- lead hafnium sulfide (PbHfS3) (#62): HSE06@PBE calculated min. direct gap 2.425 eV
- molybdenum titanium sulfide (Mo3TiS8) (#187): r2SCAN+D3(BJ) mass density 4.522 g/cm3, average distance from each atom to its closest neighbor 2.405 Å, lattice parameter a 3.205 Å, lattice parameter c 24.45 Å, Ti-site bond length averaged over the 6 nearest neighbours 2.398 Å
- GeSi9 (I-4m2), +0.8% uniaxial strain along [100]: PBEsol lattice parameter c 27.14 Å, mass density 2.650 g/cm3, average distance from each atom to its closest neighbor 2.360 Å, distance from germanium to the closest atom in its first coordination shell 2.387 Å, longest Ge bond length in the first coordination shell 2.393 Å, mean transverse strain ε_trans -0.174 %
- 27R-silicon carbide, under biaxial strain of +3% in the (0001) plane: PBEsol electron effective mass 0.37 mₑ [expt.: unstrained SiC (phase not stated): electron mass = 0.6 m_e]
- rock-salt InN (Fm-3m), +1.6% uniaxial strain along [001], other dimensions held: PBEsol (remark: without LO-TO splitting) highest Γ-point phonon frequency 274 cm^-1 [expt.: InN (F-43m): highest zone-centre phonon = 457 cm⁻¹ (film, Raman scattering)]
- CoBrCl, two-dimensional structure, under an in-plane biaxial strain of +0.5%: MACE-MPA-0 (machine-learned potential) lowest ω_opt(Γ) (< 0 if imaginary) 69.17 cm^-1
- Sc2GaAlO6 (R3), at 5 GPa: PBEsol volume 9.9 Å^3/atom
- Nb2InC MAX phase (P63/mmc), -0.75% biaxial strain in the (11-20) plane: r2SCAN lattice parameter a 3.168 Å, lattice parameter c 14.34 Å, mass density 8.282 g/cm3, average distance from each atom to its closest neighbor 2.388 Å, distance from indium to the closest atom in its first coordination shell 3.019 Å, longest In bond length in the first coordination shell 3.198 Å [expt.: unstrained Nb2InC (MAX phase, P63/mmc): a = 3.17 Å; unstrained Nb2InC (P63/mmc): density = 8.29 g/cm³ (X-ray diffraction)]
- sodium lithium iron fluoride (NaLiFeF5) (#2): PBE+U volume 12.9 Å^3/atom
- thortveitite-type indium germanate (#12): r2SCAN (remark: doubtful: it includes the strain energy of another functional's geometry) formation energy from the elements -1.82 eV/atom
- intermetallic Pd3Fe (#166), keeping the Ni3Fe lattice: PBEsol average distance from each atom to its closest neighbor 2.402 Å, Pd-site bond length averaged over the 12 nearest neighbours 2.477 Å
- Ge3SSeTe (#156): PBEsol harmonic mean of the directional hole effective masses 0.140 mₑ, G_H 29.45 GPa, VRH Young's modulus 73.54 GPa, elastic stiffness constant C11 114.7 GPa, elastic stiffness constant C12 27.33 GPa
- half-Heusler HfPtGe: GLLB-SC calculated min. direct gap 1.911 eV
- Zn2Ge2AsP3 (C2), at 3 GPa: r2SCAN lattice parameter a 12.01 Å, cell length b 5.428 Å, lattice parameter c 5.448 Å, mass density 4.650 g/cm3, average distance from each atom to its closest neighbor 2.326 Å, distance from arsenic to the closest atom in its first coordination shell 2.396 Å
- Ge2Sb2Se2Te3 (#8), under biaxial strain of -1.2% in the (001) plane: LDA calculated bandgap energy 0.00 eV
- Ti2HfCN2 (#164): BLYP formation energy from the elements -1.46 eV/atom
- Cu2ZnZrS4 (I-42m), -2.25% uniaxial strain along [001]: PBEsol calculated bandgap energy 1.03 eV
- SnGeO4 (#65), under biaxial strain of +1% in the (001) plane: PBEsol+D3(BJ) calculated bandgap energy 0.38 eV
- B6N5P (P-6m2), at 2 GPa: GFN1-xTB (tight binding) (remark: doubtful: it relaxed to a cell whose proportions differ from the given one's by over 8%) volume 9.7 Å^3/atom
- hafnium zirconium nitride (Hf3ZrN4) (#65): PET-MAD-S 1.6 (machine-learned potential) formation energy from the elements -1.93 eV/atom
- niobium mononitride (#109): HSE06 calculated min. direct gap 1.174 eV
- Hg2PBr (P3m1): PBE volume 27.3 Å^3/atom
- Cs2AuInBr6 (I4/mmm): PBE mass density 4.620 g/cm3, average distance from each atom to its closest neighbor 2.875 Å, lattice parameter a 8.330 Å, lattice parameter c 10.95 Å, Au-site bond length averaged over the 6 nearest neighbours 2.979 Å
- delafossite PtCoO2: MACE-MPA-0 (machine-learned potential) volume 10.9 Å^3/atom
- Ge2SbGaTe5 (#156), at a pressure of 3 GPa: LDA density of states N(E) averaged over approximately E_F ± 0.2 eV 0.256 states/eV per atom
- copper scandium selenide (CuScSe2) (#141): PET-MAD-S 1.6 (machine-learned potential) volume 20.1 Å^3/atom
- Ga2AlPAs2 (P3m1): r2SCAN lowest ω_opt(Γ) (< 0 if imaginary) 60.76 cm^-1, average high-frequency dielectric constant 9.736, direction-averaged n(0) 3.120
- GaB2N2P (#8), at a pressure of 10 GPa: HSE06@PBE calculated min. direct gap 1.983 eV
- L10 PdFe, NSP calculation: SCAN calculated bandgap energy 0.00 eV
- VTi3Si4 (Pm): LDA formation energy from the elements -0.77 eV/atom
- Ag4AsH (#166), keeping the Ag4AsF lattice: PBEsol average distance from each atom to its closest neighbor 2.291 Å, H-site bond length averaged over the 2 nearest neighbours 1.786 Å
- indium gallium aluminum sulfide (In2GaAlS6) (#146), at a pressure of 4 GPa: PET-OMAD-S+D3(BJ) (machine-learned potential) volume 18.3 Å^3/atom